Simulation summary

Within HSEsol, β-Ge3N4 is found to have a volume per atom of 12 A^3/atom.

Measurements on PRe2 (Pnma) find a volume of 13.62 Å³/atom (diffraction). PRe2 (space group No. 62) was studied in vdW-DF-cx, where its volume per atom equals 14 A^3/atom.

In the lab, ClLi (Fm-3m) shows a volume of 17.00 Å³/atom (diffraction). rocksalt ClLi was studied in vdW-DF-cx, where its volume per atom equals 17 A^3/atom.

Within r2SCAN+D3, Cs2PdSe8 (space group No. 142) is found to have a volume per atom of 33 A^3/atom.